Relaxed structures from a DFT study of Sc on In's site in In2O3 (Ia-3); C2-symmetric In site

They can include metastable forms, forms that only their symmetry keeps from distorting, and reference structures, such as a clean host or a free molecule. Many lattices were held, and may come from another functional.

A supercell with the defect (31 In, 48 O and 1 Sc atoms, charge +2), relaxed in r2SCAN:
80
Lattice="0 0 -10.1756 0 10.1756 0 10.1756 0 0" pbc="T T T"
In 7.635 7.297 -10.17
O 3.644 1.316 -9.186
O 6.502 3.746 -9.194
O 8.813 8.832 -9.184
O 1.396 6.602 -9.148
O 9.134 1.457 -8.874
O 0.963 3.729 -8.852
O 3.728 4.116 -8.756
O 8.808 6.044 -8.751
O 6.039 6.535 -8.84
O 3.985 8.734 -8.848
O 6.386 0.965 -8.737
O 1.131 9.662 -8.185
In 5.068 2.561 -7.97
In 10.079 7.57 -7.884
Sc 3.094 0 -7.632
In 7.944 0 -7.632
In 2.204 5.088 -7.632
In 7.258 5.088 -7.632
In 10.079 2.606 -7.38
In 5.068 7.614 -7.294
O 1.13 0.513 -7.079
O 8.808 4.132 -6.513
O 3.729 6.06 -6.508
O 6.386 9.211 -6.525
O 3.986 1.441 -6.416
O 6.039 3.64 -6.423
O 0.964 6.447 -6.411
O 9.134 8.719 -6.39
O 8.815 1.344 -6.08
O 1.397 3.573 -6.116
O 6.502 6.429 -6.069
O 3.643 8.86 -6.078
In 7.635 2.878 -5.093
In 5.108 5.105 -5.079
In 10.174 5.054 -5.07
In 2.55 7.288 -5.078
In 7.598 7.942 -5.057
In 10.109 10.12 -5.056
In 5.082 10.172 -5.063
In 2.609 2.275 -4.994
O 6.521 1.337 -4.136
O 3.692 3.791 -4.094
O 8.754 6.415 -4.106
O 1.416 8.825 -4.084
O 0.995 1.4 -3.863
O 9.217 3.638 -3.758
O 4.123 6.532 -3.751
O 6.451 4.116 -3.667
O 1.348 6.05 -3.662
O 6.063 8.755 -3.741
O 3.764 0.994 -3.633
O 8.829 9.173 -3.617
In 5.13 2.566 -2.872
In 0.007 7.617 -2.863
In 2.217 0 -2.544
In 7.284 0 -2.544
In 2.896 5.088 -2.544
In 7.983 5.088 -2.544
In 0.007 2.558 -2.226
In 5.129 7.61 -2.215
O 8.83 1.002 -1.471
O 3.764 9.182 -1.455
O 1.348 4.125 -1.426
O 6.451 6.059 -1.421
O 6.064 1.42 -1.347
O 4.123 3.643 -1.337
O 9.218 6.538 -1.331
O 0.995 8.775 -1.225
O 1.417 1.35 -1.004
O 8.754 3.76 -0.983
O 3.692 6.385 -0.995
O 6.521 8.838 -0.951
In 2.609 7.9 -0.094
In 5.082 0.004 -0.025
In 10.109 0.056 -0.032
In 7.598 2.234 -0.03
In 2.55 2.888 -0.01
In 5.108 5.071 -0.009
In 10.173 5.121 -0.018

A supercell with the defect (63 In, 96 O and 1 Sc atoms, charge +2), relaxed in r2SCAN:
160
Lattice="-10.1756 -10.1756 0 -10.1756 0 -10.1756 0 -10.1756 -10.1756" pbc="T T T"
O -11.543 -11.526 -19.363
O -14.298 -13.841 -19.007
O -16.612 -16.259 -18.93
O -9.032 -10.69 -18.36
In -13.08 -15.28 -17.808
In -12.418 -10.176 -17.808
In -15.289 -12.726 -17.472
In -10.275 -7.582 -17.548
O -9.032 -9.661 -17.256
O -16.622 -14.317 -16.688
O -13.948 -11.152 -16.692
O -16.353 -18.908 -16.594
O -14.31 -16.715 -16.599
O -11.225 -11.621 -16.579
O -18.955 -16.781 -16.286
O -11.543 -8.827 -16.252
O -13.849 -13.928 -16.247
In -12.713 -17.47 -15.266
In -15.248 -15.249 -15.263
In -17.816 -13.072 -15.257
In -10.181 -5.11 -15.259
In -12.764 -12.4 -15.24
In -10.245 -10.231 -15.245
In -5.076 -10.182 -15.233
In -7.565 -7.908 -15.173
O -13.842 -19.008 -14.294
O -16.662 -16.569 -14.268
O -11.607 -13.927 -14.292
O -8.757 -11.51 -14.327
O -13.828 -8.839 -14.311
O -9.19 -8.769 -14.056
O -11.146 -16.696 -13.924
O -16.233 -13.83 -13.924
O -14.299 -11.59 -13.922
O -11.137 -6.533 -13.93
O -13.91 -16.233 -13.841
O -19.009 -14.312 -13.841
O -8.829 -14.285 -13.836
O -11.534 -11.17 -13.812
O -6.417 -9.19 -13.818
In -10.176 -12.735 -13.06
In -15.229 -17.792 -13.041
In -17.459 -15.264 -12.72
In -12.37 -15.264 -12.72
In -13.067 -10.166 -12.721
In -7.967 -10.195 -12.737
In -2.891 -10.186 -12.718
In -12.377 -5.088 -12.72
In -10.176 -17.793 -12.38
In -15.229 -12.737 -12.399
In -5.083 -12.726 -12.368
In -10.173 -7.632 -12.399
O -11.535 -19.359 -11.627
O -8.828 -16.243 -11.604
O -13.911 -14.295 -11.599
O -16.592 -11.163 -11.621
O -6.428 -11.153 -11.611
O -11.51 -9.196 -11.621
O -8.833 -6.041 -11.599
O -11.146 -13.833 -11.516
O -9.198 -11.597 -11.538
O -4.124 -8.762 -11.518
O -14.283 -8.742 -11.526
O -6.057 -6.523 -11.515
O -11.137 -3.644 -11.51
O -19.365 -11.583 -11.384
O -16.663 -13.96 -11.171
O -8.751 -8.817 -11.215
O -11.595 -6.422 -11.158
O -11.607 -16.602 -11.148
O -6.514 -13.927 -11.146
O -13.842 -11.52 -11.146
O -3.653 -11.513 -11.128
In -17.74 -12.445 -10.266
In -10.245 -20.297 -10.195
In -7.622 -17.472 -10.179
In -10.175 -15.252 -10.189
In -12.713 -13.058 -10.173
In -7.635 -12.382 -10.179
In -15.252 -10.17 -10.207
In -10.176 -10.176 -10.191
In -5.108 -10.176 -10.17
In -12.71 -7.967 -10.181
In -2.589 -7.952 -10.199
In -7.64 -7.28 -10.182
In -10.181 -5.067 -10.181
In -5.072 -5.103 -10.177
In -12.726 -2.885 -10.173
O -8.75 -13.923 -9.199
O -11.602 -11.514 -9.202
O -16.681 -8.87 -9.184
O -6.544 -8.824 -9.207
O -13.839 -6.437 -9.208
O -3.673 -6.424 -9.193
O -8.779 -3.571 -9.153
O -9.212 -16.688 -8.851
O -1.05 -8.732 -8.861
O -14.31 -13.813 -8.84
O -16.352 -11.62 -8.845
O -6.075 -11.601 -8.833
O -8.844 -11.147 -8.76
O -11.14 -8.738 -8.844
O -9.208 -6.451 -8.834
O -6.446 -6.036 -8.752
O -11.538 -4.13 -8.753
O -11.527 -14.295 -8.748
O -13.938 -9.215 -8.742
O -3.773 -9.2 -8.748
In -10.177 -12.729 -7.972
In -15.26 -7.62 -7.979
In -5.113 -7.626 -7.968
In -10.274 -2.595 -7.892
In -7.975 -15.285 -7.644
Sc -17.242 -10.176 -7.632
In -12.368 -10.176 -7.632
In -7.308 -10.176 -7.632
In -7.975 -5.068 -7.62
In -2.904 -5.072 -7.632
In -10.177 -7.623 -7.293
In -5.084 -2.557 -7.285
O -13.938 -11.137 -6.523
O -8.844 -9.205 -6.503
O -11.527 -6.058 -6.516
O -1.362 -6.047 -6.511
O -6.436 -4.094 -6.51
O -9.208 -13.901 -6.43
O -11.14 -11.615 -6.42
O -6.076 -8.753 -6.431
O -4.122 -6.511 -6.432
O -9.213 -3.664 -6.413
O -6.543 -11.529 -6.057
O -11.602 -8.839 -6.062
O -8.75 -6.43 -6.065
O -3.664 -3.739 -6.056
O -6.505 -1.307 -6.081
In -12.71 -12.385 -5.083
In -10.176 -10.176 -5.073
In -5.108 -10.176 -5.094
In -7.636 -7.971 -5.086
In -2.551 -7.292 -5.091
In -10.175 -5.1 -5.075
In -5.087 -5.086 -5.081
In -7.622 -2.881 -5.085
O -6.514 -6.426 -4.118
O -1.42 -3.754 -4.106
O -8.751 -11.535 -4.049
O -6.428 -9.199 -3.653
O -9.198 -8.755 -3.726
O -3.736 -6.062 -3.663
O -6.058 -3.652 -3.746
O -4.107 -1.434 -3.739
O -11.509 -11.156 -3.643
In -10.173 -12.72 -2.865
In -5.084 -7.627 -2.896
In -7.967 -10.157 -2.527
In -7.288 -5.088 -2.544
O -3.737 -4.115 -1.425
O -6.057 -6.525 -1.342
O -8.757 -8.842 -0.937
In -5.087 -5.091 -0.008

A supercell with the defect (31 In, 48 O and 1 Sc atoms, charge +2), relaxed in HSE06:
80
Lattice="0 0 -10.1514 0 10.1514 0 10.1514 0 0" pbc="T T T"
In 7.614 7.278 -10.146
O 3.637 1.315 -9.166
O 6.482 3.737 -9.173
O 8.792 8.81 -9.16
O 1.388 6.588 -9.126
O 9.109 1.454 -8.853
O 0.959 3.722 -8.831
O 6.022 6.518 -8.818
O 3.97 8.714 -8.828
O 6.369 0.962 -8.717
O 3.715 4.104 -8.737
O 8.782 6.03 -8.732
O 1.128 9.651 -8.158
In 5.054 2.555 -7.954
In 10.049 7.547 -7.867
Sc 3.086 -0.001 -7.614
In 2.194 5.075 -7.614
In 7.234 5.075 -7.614
In 7.924 10.15 -7.614
In 10.049 2.602 -7.362
In 5.053 7.594 -7.275
O 1.128 0.498 -7.071
O 8.782 4.119 -6.497
O 3.715 6.045 -6.491
O 6.369 9.186 -6.51
O 3.971 1.435 -6.4
O 6.022 3.631 -6.41
O 0.959 6.427 -6.397
O 9.109 8.696 -6.375
O 8.793 1.339 -6.068
O 1.389 3.56 -6.103
O 6.482 6.412 -6.055
O 3.637 8.835 -6.063
In 7.614 2.87 -5.082
In 10.144 5.042 -5.059
In 5.092 5.091 -5.067
In 2.541 7.268 -5.066
In 2.604 2.271 -4.981
In 7.577 7.922 -5.047
In 5.069 10.145 -5.05
In 10.079 10.092 -5.042
O 6.503 1.333 -4.125
O 3.682 3.78 -4.081
O 8.729 6.399 -4.093
O 1.408 8.802 -4.069
O 0.995 1.393 -3.86
O 9.192 3.628 -3.75
O 6.433 4.102 -3.659
O 1.342 6.036 -3.655
O 4.11 6.514 -3.742
O 6.05 8.733 -3.732
O 3.754 0.992 -3.626
O 8.805 9.148 -3.609
In 5.115 2.558 -2.866
In 0.004 7.597 -2.856
In 2.886 5.074 -2.539
In 7.961 5.074 -2.539
In 2.21 10.15 -2.538
In 7.263 10.15 -2.538
In 0.004 2.552 -2.221
In 5.115 7.591 -2.211
O 8.806 1.001 -1.468
O 3.754 9.158 -1.451
O 1.343 4.113 -1.422
O 6.434 6.047 -1.417
O 6.051 1.416 -1.344
O 4.109 3.635 -1.335
O 9.193 6.521 -1.327
O 0.994 8.755 -1.217
O 1.409 1.347 -1.007
O 8.729 3.75 -0.985
O 3.682 6.369 -0.996
O 6.502 8.816 -0.951
In 2.603 7.878 -0.096
In 5.069 0.004 -0.027
In 10.079 0.057 -0.035
In 7.578 2.227 -0.03
In 2.541 2.882 -0.011
In 5.092 5.058 -0.009
In 10.144 5.107 -0.019

A supercell with the defect (31 In, 48 O and 1 Sc atoms, charge +2), relaxed in PBEsol:
80
Lattice="0 0 -10.1698 0 10.1698 0 10.1698 0 0" pbc="T T T"
In 7.628 7.29 -10.165
O 3.637 1.311 -9.175
O 6.493 3.741 -9.187
O 8.807 8.825 -9.179
O 1.392 6.594 -9.143
O 9.125 1.451 -8.867
O 0.964 3.725 -8.847
O 3.724 4.11 -8.752
O 6.035 6.528 -8.836
O 3.973 8.731 -8.842
O 6.38 0.965 -8.734
O 8.801 6.041 -8.748
O 1.128 9.66 -8.177
In 5.061 2.557 -7.965
In 10.072 7.566 -7.883
Sc 3.083 -0.001 -7.628
In 2.199 5.084 -7.628
In 7.249 5.084 -7.628
In 7.939 10.169 -7.628
In 10.072 2.602 -7.373
In 5.061 7.611 -7.291
O 1.128 0.506 -7.081
O 8.801 4.126 -6.508
O 3.725 6.058 -6.503
O 6.38 9.203 -6.52
O 3.975 1.437 -6.414
O 6.035 3.639 -6.42
O 0.964 6.442 -6.409
O 9.124 8.717 -6.39
O 8.809 1.343 -6.077
O 1.393 3.574 -6.112
O 6.493 6.426 -6.068
O 3.637 8.857 -6.082
In 7.628 2.877 -5.091
In 5.103 5.102 -5.077
In 10.166 5.05 -5.068
In 2.548 7.283 -5.077
In 7.59 7.94 -5.056
In 10.103 10.114 -5.055
In 5.074 10.166 -5.063
In 2.606 2.273 -4.991
O 6.512 1.336 -4.132
O 3.692 3.787 -4.089
O 8.748 6.411 -4.104
O 1.412 8.82 -4.082
O 0.993 1.398 -3.858
O 9.208 3.637 -3.755
O 6.446 4.112 -3.667
O 1.346 6.047 -3.664
O 4.117 6.526 -3.749
O 6.056 8.751 -3.74
O 3.76 0.992 -3.633
O 8.821 9.167 -3.618
In 5.125 2.563 -2.873
In 0.004 7.612 -2.865
In 2.892 5.084 -2.543
In 7.979 5.084 -2.543
In 2.211 10.169 -2.543
In 7.274 10.168 -2.543
In 0.004 2.556 -2.222
In 5.124 7.605 -2.213
O 8.821 1.001 -1.468
O 3.759 9.176 -1.453
O 1.346 4.12 -1.422
O 6.446 6.055 -1.419
O 6.057 1.415 -1.346
O 4.116 3.642 -1.337
O 9.208 6.532 -1.331
O 0.993 8.769 -1.229
O 1.413 1.347 -1.003
O 8.749 3.756 -0.983
O 3.692 6.381 -0.997
O 6.511 8.832 -0.952
In 2.606 7.894 -0.095
In 5.073 0.001 -0.022
In 10.103 0.053 -0.031
In 7.591 2.228 -0.03
In 2.548 2.885 -0.009
In 5.103 5.065 -0.009
In 10.166 5.117 -0.018
